DFT results

NaScHf2O6 (Pmm2), at a pressure of 1.5 GPa by PBE => calculated lowest direct bandgap 3.507 eV
Li2RhInO4 (P-3m1) by SCAN => calculated lowest direct bandgap 0.900 eV
ordered GaTe0.5Se0.5 (R3m), uniaxially strained by +1.5% along [1-100] by PBE0@PBE (remark: doubtful: the step to a band edge, which was taken from another method's bands, may not hold here) => calculated lowest direct bandgap 0.940 eV; vs measured: GaTe0.5Se0.5 (alloy, monoclinic, C2/m): band gap 1.8 eV (nanostructure, photoluminescence)
Cd4Hg2S3Se3 (P3m1) by PBEsol (remark: doubtful: the gap is so narrow that the bands may be crossed or inverted) => calculated lowest direct bandgap 0.027 eV
w-AlN, (0001) in-plane biaxial strain of +0.5% by GW (G₀W₀@PBE) => calculated lowest direct bandgap 5.535 eV; vs measured: unstrained AlN (wurtzite, P63mc): band gap 6.2 eV (300 K, direct)
GeTiO3 (Pm-3m) by GW (G₀W₀@PBE) => calculated lowest direct bandgap 3.375 eV
WTe2, sheet, in-plane uniaxial ε = +1.6%, ⊥ shortest lattice translation, other dimensions kept constant by PW91 => calculated lowest direct bandgap 0.968 eV
ordered InGa0.5Al0.5O3 (R3), (11-20) in-plane biaxial strain of +0.5% by PBEsol => calculated lowest direct bandgap 2.243 eV
ordered Sn0.4Si0.6 (Cm), (001) in-plane biaxial strain of -1% by PBE => calculated lowest direct bandgap 0.349 eV
MgAl2SiO6 (P-3m1), (0001) in-plane biaxial strain of +1.5% by r2SCAN0 => calculated lowest direct bandgap 3.866 eV
sibirskite (CaHBO3), (001) in-plane biaxial strain of +2% by PBE => calculated lowest direct bandgap 4.885 eV
KRbFBr (Pmmm), at a pressure of 2 GPa by PBE+D3 => calculated lowest direct bandgap 4.817 eV
ordered W0.75Mo0.25O3 (P4) by PBE => calculated lowest direct bandgap 0.732 eV
trigonal Te by PBE+D3 (remark: doubtful: the gap is so narrow that the bands may be crossed or inverted) => calculated lowest direct bandgap 0.084 eV; vs measured: band gap 0.32 eV (hexagonal, electrical conductivity)
Li6PBi (P-6m2), (0001) in-plane biaxial strain of +1.5% by SCAN => calculated lowest direct bandgap 1.520 eV
ordered Sn0.25Si0.75C (P3m1), (0001) in-plane biaxial strain of -1.5% by LAK => calculated lowest direct bandgap 3.017 eV
Al2NP (P3m1) by HSE06 => calculated lowest direct bandgap 0.182 eV
HfZrTi2O8 (I-4) by HSE06 => calculated lowest direct bandgap 4.912 eV
ordered CaHf0.5Zr0.5O3 (P4/mmm) by HSE03 => calculated lowest direct bandgap 5.178 eV
Sr4CuCoN4 (C2/m), under biaxial strain of +1% in the (001) plane, other dimensions fixed by r2SCAN => calculated lowest direct bandgap 0.218 eV
AlInGa2S6 (R3) by TPSS => calculated lowest direct bandgap 1.384 eV
CrGaO3 (R32), under biaxial strain of +2.25% in the (0001) plane, other dimensions fixed by PBEsol => calculated lowest direct bandgap 1.666 eV
Ag4HfS4 (I-42m), constrained to the Au4HfS4 lattice by PBE => calculated lowest direct bandgap 1.525 eV
ordered Sn0.125Ge0.125Si0.75 (Cm), under biaxial strain of +1.6% in the (010) plane, other dimensions fixed by PBE => calculated lowest direct bandgap 0.544 eV